First-principles data

Crystal & Space group & System & Functional & Remark & Computed E$_{g}$ [eV] & experiment \\
\hline
rhombohedral BiFeO$_{3}$ & - & -0.5% uniaxial strain along [0001] & HSE06 hybrid DFT & - & 3.5 & - \\
TiRuCu$_{4}$ & #216 & on the lattice of TiAgCu4 & HSE06 hybrid DFT & - & 0.0 & - \\
CdV2O6 & C2/m & - & DD-RSH-CAM & - & 5.6 & - \\
MnIn & #221 & - & PBEsol+DMFT & not the ground state & 0.0 & - \\
Sc$_{2}$Ni$_{2}$Te & #187 & on the lattice of Y2Ni2Te & HSE06 hybrid DFT & - & 0.0 & - \\
RbCuO$_{2}$ & #63 & - & HSE06 hybrid DFT & - & 3.0 & - \\
zinc-blende InP & #216 & - & SCAN0 & - & 2.3 & band gap 1.34 eV (zinc blende, 300 K) \\
KNaSnPbBr$_{6}$ & #146 & - & B3PW91 & - & 3.4 & - \\
GaAl2N3 & Imm2 & -1% biaxial strain in the (001) plane & HSE06 hybrid DFT & - & 4.5 & GaAl2N3 (alloy, P63mc): band gap 4.87 eV (film, optical transmittance and reflectance) \\
monoclinic Cu2SiS3 & Cc & - & r2SCAN+D3(BJ) & - & 1.6 & band gap 2.56 eV (powder) \\
tetragonal LaNbO$_{4}$ & - & +1.5% uniaxial strain along [001] & HISS+SOC & - & 6.6 & unstrained LaNbO4 (monoclinic fergusonite, C2/c): band gap 4.35 eV (powder, UV-vis diffuse reflectance) \\
FeNi$_{5}$ & #187 & - & HSE06 hybrid DFT & - & 0.0 & - \\
InAl3As4 & P3m1 & on the lattice of InAl3P4 & HSE06 hybrid DFT & - & 1.8 & - \\
Zr4ZnC2Sb & P-6m2 & - & DFT-LDA & - & 0.0 & - \\
RbMgSbI$_{6}$ & #149 & - & GGA-PBEsol & - & 2.5 & - \\
Hg$_{3}$S$_{2}$Se & #44 & on the lattice of Cd3S2Se & HISS & - & 0.6 & - \\
MgAl$_{2}$F$_{8}$ & #12 & - & vdW-DF2 & - & 6.5 & - \\
ScAgIn & #38 & - & r2SCAN meta-GGA & - & 0.0 & - \\
Y$_{4}$CS$_{3}$ & #139 & - & DFT-LDA & - & 0.0 & - \\
TaMo & #227 & - & r2SCAN meta-GGA & - & 0.0 & - \\
SnO$_{2}$ & #154 & - & GGA-PBEsol & - & 1.8 & SnO2 (rutile, P42/mnm): band gap 3.5 eV \\
ZnRh$_{3}$ & #139 & - & DFT-LDA & - & 0.0 & - \\
Hg$_{3}$S$_{2}$Te & #160 & - & HSE06 hybrid DFT & - & 0.0 & - \\
TiPtSi & #216 & +1% biaxial strain in the (110) plane & DFT-LDA & - & 0.8 & - \\